Calculated properties

Formula  Symmetry  Case  lab value  Theory  Remark  V/N [Å³ per atom]
CuAgF6  R-3, No. 148  ε_biax = +1.2% in the (11-20) plane  -  DFT (PBEsol)  -  14
NbTiGeC  P-6m2, No. 187  -  -  HSE06 hybrid DFT  -  14
TiZnIr2  P4/mmm  -  -  PET-OMAD-S (machine-learned potential)  -  14
Pd5NiHf3Mg3  Cmm2, No. 35  pressure: 16 GPa  -  HSE12s  -  15
MnBaP  P4/nmm, No. 129  -  -  HSEsol  doubtful: it relaxed to a cell whose proportions differ from the given one's by over 8%  28
Sr9P5N  Cm, No. 8  -  -  DFT (PBEsol)  -  30
MgCdSTe  Pmm2, No. 25  ε_biax = -2.25% in the (100) plane  -  TM  -  28
γ-InSe  R3m, No. 160  -  -  DFT-LDA  -  28
AlZnIrTi  F-43m, No. 216  -  -  rVV10  -  15
Au2Ta3  I4/mmm, No. 139  -  -  mBEEF  -  17
Ti6O  Cmmm, No. 65  -  Ti6O (P-31m): volume = 15.43 Å³/atom (diffraction)  PBEsol+U  -  15
ZrW2N3  R32  -  -  DFT (PBEsol)  -  11